Computed values

Q: What does LDA give for niobium dioxide (NbO2) (space group P42/mnm) (using the RuO2 cell parameters)?
A: The D(E) averaged from about 0.2 eV below to about 0.2 eV above EF is 0.625 states/eV per atom.

Q: What does PBE give for Hf3WO8 (space group Amm2) (remark: doubtful)?
A: The D(E) averaged from about 0.4 eV below to about 0.4 eV above EF is 0.358 states/eV per atom.

Q: What does r2SCAN give for ordered Ta0.25Nb0.75As0.5P0.5 (space group Pmm2) ((001) biaxial strain, ε = -3.6%)?
A: The atomic volume is 16 A^3/atom.

Task: estimate the PBE result for NaMgAs (space group P4/nmm) ((001) biaxial strain, ε = -2.4%).
Answer: cell parameter a 4.313 Å, c 7.276 Å, crystal density 2.999 g/cc, average nearest-neighbor distance 2.796 Å, shortest Mg–neighbor distance in the first coordination shell 2.687 Å and maximum first-shell bond length around magnesium 2.687 Å
In experiments on unstrained NaMgAs (P4/nmm), a = 4.417, c = 7.13 Å (diffraction).

Task: estimate the LAK result for a two-dimensional (2D) nanosheet of In6TeS2Se3 (remark: doubtful).
Answer: electron affinity 4.0 eV

Q: What does LDA give for ZrPtSi (space group P4/nmm)?
A: The D(E) averaged from about 0.4 eV below to about 0.4 eV above EF is 0.667 states/eV per atom.

Q: What does Stillinger-Weber (force field) give for ordered HgS0.6Se0.4 (space group R3m)?
A: The bulk modulus B0 is 61 GPa.

Q: What does TPSS give for hexagonal molybdenum phosphide?
A: The D(E) averaged from about 0.2 eV below to about 0.2 eV above EF is 0.384 states/eV per atom and the ⟨vF⟩ is 6.299 10⁵ m/s.